K7NbAs4 (Pmn21): theory against experiment

Volume: calculated: r2SCAN+rVV10 31.66 Å³/atom | expt.: 32.32 Å³/atom (diffraction)
Band gap: calculated: DFT-HSE06 1.91 eV; r2SCAN+rVV10 1.58 eV | expt.: 1.8 eV